Simulation summary

compound	symmetry	functional	theoretical band gap Eg [eV]	experiment
SrRu(PO4)2	C2/m	HSE06	2.38	-
Sn3Ca6SrN2	Cmmm	HSE06	0.00	-
KUS2	R-3m	HSE06	0.11	-
RuCuCs2Cl6	P-3m1	HSE06	1.29	-
Gd2SiO5	C2/c	HSE06	6.30	Gd2SiO5 (P21/c): band gap = 5.95 eV
SrH2BrF8	P-1	HSE06	2.21	-
IrPtBaO6	P312	HSE06	1.31	-
MnNiBi2O6	R3	r²SCAN+U	1.31	-
ScCo7Ca12O24	C2	HSE06	2.10	-
ReK2Cl4F2	I4/mmm	HSE06	2.81	-
ordered Cs1.5Na1.5Bi	P3m1	r²SCAN+rVV10	0.22	-
Co2ZnCl6	C2/c	r²SCAN+U+rVV10	3.51	-
Ag2PbSnCl6	R3	HSE06	4.26	-
Mn3FeCr2P6O24	P1	HSE06	2.76	-
InRhPt2	I-4m2	r2SCAN	0.00	-
Ca6Ge2NS	P21/c	HSE06	0.00	-